{"formula": "V3AsTe3", "sg": "P63/m", "case": "double counting: following, kelvin: 600", "xc": "r²SCAN+DMFT at 600 K", "magnetic ions' share of the states at the poorer edge of the gap by DMFT, taken as 0 if there is no gap or a wide band sets it [%]": 0.00}
{"formula": "L12 Mn3Ge", "sg": "Pm-3m", "xc": "r2SCAN meta-GGA", "volume [Å³/atom]": 13.9}
{"formula": "M'-type yttrium orthotantalate", "case": "Ru_Ta", "xc": "the study of a defect (r²SCAN, along one configuration coordinate)", "width of the defect's emission band at half its height, at 300 K [eV]": 0.59, "defect's Huang-Rhys factor": 10.4}
{"formula": "triclinic K1 Mo2 O8 Sb1", "sg": "#2", "xc": "G0W0@r²SCAN, before the exciton", "theoretical band gap by G0W0, before the exciton [eV]": 4.24}
{"formula": "orthorhombic Fe1 Y1", "sg": "#63", "case": "(010) surface", "xc": "r2SCAN meta-GGA", "surface energy [J/m2]": 0.89}
{"formula": "monoclinic Cd7 Ge1 Mg8 S8 Se8", "sg": "#8", "xc": "HSEsol", "theoretical band gap with spin-orbit coupling [eV]": 1.85, "density [g/cm³]": 4.01, "energy above competing phases [meV/atom]": 91}
{"formula": "Mn2Pd3", "sg": "I4/mmm", "case": "(001) surface", "xc": "r2SCAN meta-GGA", "adsorption energy of whole O2 in r2SCAN [eV]": -0.63}
{"formula": "ZnGa2GeN4", "sg": "I-42m", "case": "start: r²SCAN", "observed": "ZnGa2GeN4 (alloy, P63mc): band gap = 3.02 eV", "xc": "G0W0@r²SCAN", "least direct gap by G0W0 from r2SCAN [eV]": 3.30, "excess of the least direct gap over the band gap by G0W0 from r2SCAN [eV]": 0.00}
{"formula": "cubic Ge26 Sn1 Te27", "sg": "#225", "xc": "HSEsol", "volume [Å³/atom]": 25.9}
{"formula": "rhombohedral ordered GeTe0.5Se0.5", "sg": "#166", "observed": "GeTe0.5Se0.5 (alloy, R3m): bulk modulus = 43 GPa (synchrotron powder XRD in a diamond anvil cell)", "xc": "r²SCAN+rVV10", "bulk modulus [GPa]": 59}
{"formula": "rhombohedral calcium hafnium oxide (CaHfO3)", "sg": "#148", "xc": "r2SCAN meta-GGA", "electronic permittivity by r2SCAN": 3.69}
{"formula": "BiIn2Te3", "sg": "P-3m1", "case": "(01-13) surface", "xc": "r2SCAN meta-GGA", "adsorption energy of whole H2O in r2SCAN [eV]": -0.38}